With r2SCAN+rVV10, we obtain for tungstenite (WS2) (P63/mmc) a calculated min. direct gap of 1.90 eV. As measured, WS2 (P63/mmc) has a smallest direct gap of 2.0 eV (300 K, A exciton transition energy, exciton binding not added).
Calculations on the strontium copper tin selenide SrCu2SnSe4 (Ama2) with DFT-HSE06 yield a calculated min. direct gap of 1.47 eV.
Calculations on the strontium magnesium germanide SrMgGe (Pnma) with DFT-HSE06 yield a calculated min. direct gap of 0.42 eV.
With DFT-HSE06, we obtain for SrGeN2 (I-42d) a calculated min. direct gap of 3.91 eV.
Calculations on La2Zr2O7 (Fd-3m) with DFT-HSE06 yield a calculated min. direct gap of 5.60 eV.
With DFT-HSE06, we obtain for the magnesium tin nitride MgSnN2 (P-4m2) a calculated min. direct gap of 2.03 eV and a D_calc of 5.15 g cm⁻³. When MgSnN2 (alloy, Fm-3m) is measured, the band gap is 2.3 eV.
With DFT-HSE06, we obtain for K3BaSbTe (Pmma) a calculated min. direct gap of 1.06 eV.
With DFT-HSE06, we obtain for the aluminum tungsten oxide Al2WO6 (P-31m) a calculated min. direct gap of 4.29 eV.
With DFT-HSE06, we obtain for Al2O2(O2) (C2/m) a calculated min. direct gap of 6.86 eV and a D_calc of 3.49 g cm⁻³.
Calculations on BrCl (P31) with HSE06+D3 yield a calculated min. direct gap of 2.91 eV, a D_calc of 3.15 g cm⁻³ and an energy relative to the most stable decomposition products of 15 meV atom⁻¹.
With DFT-HSE06, we obtain for YAcCF2 (P3m1) a calculated min. direct gap of 1.87 eV.
Calculations on Sr3Ge2O4Te3 (R3m) with DFT-HSE06 yield a calculated min. direct gap of 2.31 eV and a calculated Eg (with SOC) of 2.25 eV.
Calculations on the magnesium titanium oxide Mg2TiO4 (R3m) with DFT-HSE06 yield a calculated min. direct gap of 4.54 eV.
With DFT-r2SCAN, we obtain for Li2CdSiTe4 (I-4) a calculated min. direct gap of 2.11 eV.
With DFT-HSE06, we obtain for CsAu(OH)2 (P1) a calculated min. direct gap of 4.93 eV and a calculated Eg (with SOC) of 4.67 eV.
With DFT-HSE06, we obtain for Bi2InPSe3 (P3m1) a calculated min. direct gap of 1.30 eV.
With DFT-HSE06, we obtain for Tl2GeF6 (Fm-3m) a calculated min. direct gap of 5.93 eV.
Calculations on GaPN2 (Cc) with DFT-HSE06 yield a calculated min. direct gap of 3.75 eV, a D_calc of 4.27 g cm⁻³ and an energy relative to the most stable decomposition products of 133 meV atom⁻¹.
Calculations on Rb2KPOS3 (Cm) with DFT-HSE06 yield a calculated min. direct gap of 4.36 eV.
With DFT-HSE06, we obtain for Sr2MnZnSb2F2 (P-4m2) a calculated min. direct gap of 1.77 eV.
With DFT-HSE06, we obtain for BaGeO3 (P-1) a calculated min. direct gap of 5.20 eV.
Calculations on LaBiO2Te (I41/amd) with DFT-HSE06 yield a calculated min. direct gap of 1.92 eV.
Calculations on half-Heusler ZrNiGe with DFT-HSE06 yield a calculated min. direct gap of 1.42 eV and a D_calc of 7.41 g cm⁻³.
Calculations on Na2P2O3S3 (P1) with DFT-HSE06 yield a calculated min. direct gap of 5.36 eV.